First-principles data

With GGA-PBE, we obtain for CaNi4O8 in R-3m a largest atomic spin magnetic moment of 1.332 Bohr magnetons.
With r2SCAN meta-GGA, we obtain for Li2MgNiF7 in Imma a largest atomic spin magnetic moment of 0.910 Bohr magnetons.
With DFT-LDA, we obtain for hexagonal close-packed thulium (-1.5% (0001) biaxial strain) a largest atomic spin magnetic moment of 1.178 Bohr magnetons, an energy relative to the unstrained structure of 3.328 meV/atom and an average in-plane stress (tensile positive) of -1.247 GPa. When unstrained Tm (hexagonal, P63/mmc) is measured, the ordered moment is 7 μB (for Tm, neutron diffraction).
With DFT-LDA, we obtain for cubic strontium nickel molybdate (+2% (001) biaxial strain) a largest atomic spin magnetic moment of 1.542 Bohr magnetons. Measurements on unstrained Sr2NiMoO6 (I4/m) find an ordered moment of 1.92 μB (for Ni, 2 K, neutron powder diffraction).
Calculations on MnVO3F2 in P21/m with PBE+U yield a largest atomic spin magnetic moment of 3.830 Bohr magnetons.
Calculations on Bi2TiFeO6 in Amm2 (-4.5% biaxial strain in the (001) plane) with GGA-PBE yield a largest atomic spin magnetic moment of 3.378 Bohr magnetons, an energy relative to the unstrained structure of 37.33 meV/atom and an average in-plane stress (tensile positive) of -8.076 GPa.
With r2SCAN+rVV10, we obtain for chromium sulfide bromide (CrSBr) in Pmmn a largest atomic spin magnetic moment of 3.015 Bohr magnetons. As measured, it has an ordered moment of 3.09 μB (for Cr, at 1.8 K, by neutron diffraction, on a powder).
Calculations on rutile MnF2 in P42/mnm with r2SCAN+rVV10 yield a largest atomic spin magnetic moment of 4.213 Bohr magnetons. When it is measured, the ordered moment is 5.12 μB (for Mn, neutron powder diffraction).
With HSE06 hybrid DFT, we obtain for ZnMnTe2 in Pmmm a largest atomic spin magnetic moment of 4.350 Bohr magnetons.
Calculations on CsCoPO4 in P21 with PBE+U yield a largest atomic spin magnetic moment of 2.710 Bohr magnetons.
With revPBE, we obtain for CoZnTe2 in P-4m2 a largest atomic spin magnetic moment of 1.676 Bohr magnetons.
With LDA+U, we obtain for SrTi2B2O7 in R32 (+3% uniaxial strain along [11-20]) a largest atomic spin magnetic moment of 0.950 Bohr magnetons.
With HSEsol, we obtain for BaSrMn2O6 in P63/mmc (+3% (0001) biaxial strain) (remark: not the ground state) a largest atomic spin magnetic moment of 2.964 Bohr magnetons.
Calculations on brucite-type H2NiO2 with rev-vdW-DF2 yield a largest atomic spin magnetic moment of 1.587 Bohr magnetons. Measurements on it find an ordered moment of 2 μB (beta, brucite type, powder, for Ni, neutron diffraction).
Calculations on NiZn3Ge2O8 in Pmc21 with r2SCAN meta-GGA yield a largest atomic spin magnetic moment of 1.710 Bohr magnetons.
Calculations on a sheet of VSSe (on the lattice of MoSSe) with HSE03 yield a largest atomic spin magnetic moment of 1.222 Bohr magnetons.
With GGA-PBEsol, we obtain for LiNbO3-type iron(II) titanate (keeping the MnTiO3 lattice) (remark: doubtful) a largest atomic spin magnetic moment of 3.411 Bohr magnetons. As measured, unstrained FeTiO3 (R-3) has an ordered moment of 4 μB (for Fe, approximate, neutron diffraction).
With PBE+U, we obtain for KAgV2O6 in C2/c a largest atomic spin magnetic moment of 0.000 Bohr magnetons.
Calculations on YFe6Ge6 in Cmcm with GGA-PBE yield a largest atomic spin magnetic moment of 2.040 Bohr magnetons. Experiment gives it an ordered moment of 1.88 μB (for Fe, 2 K, neutron powder diffraction).
With GGA-PBE, we obtain for barium iridate (BaIrO3) in Pm-3m (remark: doubtful) a largest atomic spin magnetic moment of 0.489 Bohr magnetons.
With r2SCAN meta-GGA, we obtain for Ba2SrCr6O15 in C2 a largest atomic spin magnetic moment of 2.760 Bohr magnetons.
Calculations on RbKCoO2 in P212121 with PBE+U yield a largest atomic spin magnetic moment of 2.500 Bohr magnetons.
With PBE+U, we obtain for Ag3MnFe2O6 in P-3m1 a largest atomic spin magnetic moment of 4.310 Bohr magnetons.
Calculations on VAsCl in Amm2 (-4.5% (100) biaxial strain) with r2SCAN+rVV10 (remark: doubtful) yield a largest atomic spin magnetic moment of 1.735 Bohr magnetons.